DFT results

titanium molybdenum nitride Ti$_3$MoN$_4$ [P$\bar{6}$m2] | r2SCAN | volume: 10 Å³ per atom
tantalum palladium germanide TaPdGe [P$\bar{6}$m2] | WC (remark: doubtful: the cell isn't fully relaxed) | volume: 16 Å³ per atom
Ni2In3 [P-3m1], +1% biaxial strain in the (11-20) plane | PET-OMAD-S (machine-learned potential) | volume: 18 Å³ per atom [experiment: unstrained Ni2In3 (P-3m1): volume 17.65 Å³/atom (diffraction)]
Ag$_2$SiSe$_2$Te [Cmc2$_1$] | PBEsol | volume: 26 Å³ per atom
niobium selenide Nb$_3$Se$_2$ [R$\bar{3}$m] | PET-OMat-S (machine-learned potential) | volume: 19 Å³ per atom
Cs$_2$Rb$_6$Te$_3$Se [Fmm2] | r2SCAN | volume: 52 Å³ per atom
strontium gallium oxide SrGa$_4$O$_7$ [C2/c], uniaxial [010] strain of +1.5% | r2SCAN | volume: 14 Å³ per atom [experiment: unstrained SrGa4O7 (C2/c): volume 14.11 Å³/atom (diffraction)]
RbPS3 [Immm] | MACE-MPA-0 (machine-learned potential) | volume: 30 Å³ per atom
SnPtS$_2$Se$_2$ [C2/m], uniaxial [001] strain of -1.6% | rVV10 | volume: 24 Å³ per atom
TiSnO4 [I41/amd] | r2SCAN | volume: 12 Å³ per atom
IrAg$_7$ intermetallic [Fm$\bar{3}$m] | r²SCAN+rVV10 | volume: 16 Å³ per atom
Sc$_2$RuNi intermetallic [P4/mmm], external pressure of 5 GPa | vdW-DF3-opt2 | volume: 15 Å³ per atom
strontium indium oxide Sr$_3$InO [Pm$\bar{3}$m] | PBEsol | volume: 27 Å³ per atom
SO2 [Aea2] | optB88-vdW | volume: 17 Å³ per atom [experiment: volume 18.45 Å³/atom (143 K, diffraction)]
PdAu$_4$Sn intermetallic [C2/m], (010) plane strained biaxially by +2.25% | r²SCAN+SOC | volume: 18 Å³ per atom
Rh (rhodium metal) [P6$_3$/mmc] | PBEsol | volume: 14 Å³ per atom [experiment: Rh (Fm-3m): volume 13.75 Å³/atom (diffraction)]
Zn$_4$GeSe$_5$ [I4] | PBEsol | volume: 20 Å³ per atom
LiHg2BSe4 [I-4] | MACE-MPA-0 (machine-learned potential) | volume: 24 Å³ per atom
Pr₂Co₃CuB₄ [C222] | PBEsol | volume: 12 Å³ per atom
titanium molybdenum tungsten carbide Ti$_4$MoWC$_4$ [Pm], (001) plane strained biaxially by +0.75% | HSE06 | volume: 12 Å³ per atom
Cs$_3$TeO$_4$F [P$\bar{4}$3m], (111) plane strained biaxially by +1.5% | SevenNet-l3i5+D3(BJ) (machine-learned potential) | volume: 27 Å³ per atom
calcium ruthenium nitride Ca$_2$RuN$_2$ [I4/mmm] | LDA | volume: 15 Å³ per atom
Ti$_8$Mo$_2$NiPt intermetallic [I4/mmm], (100) plane strained biaxially by +0.75% | HSE06 | volume: 16 Å³ per atom
titanium palladium telluride TiPdTe$_4$ [P$\bar{3}$m1] | PBEsol | volume: 25 Å³ per atom
Si$_4$CGe$_3$ [Amm2] | SevenNet-0 (machine-learned potential) | volume: 19 Å³ per atom
Sn$_4$GeTe$_5$ [R$\bar{3}$m] | MACE-MPA-0 (machine-learned potential) | volume: 32 Å³ per atom
strontium calcium oxide Sr$_4$CaO$_5$ [I4/m] | PBEsol | volume: 16 Å³ per atom
Ir2CuPt [Fm-3m] | r2SCAN | volume: 14 Å³ per atom
SnSb$_4$Te$_7$ [P$\bar{3}$m1] | rVV10 | volume: 34 Å³ per atom
K$_2$TeBr$_4$I$_2$ [I4/m] | r2SCAN | volume: 37 Å³ per atom
orthorhombic AgCNS [Pnnm] | HSE06 | volume: 22 Å³ per atom [experiment: volume 20.16 Å³/atom (diffraction)]
indium gallium aluminum phosphide InGa$_2$AlP$_4$ [P$\bar{4}$2m] | r2SCAN | volume: 22 Å³ per atom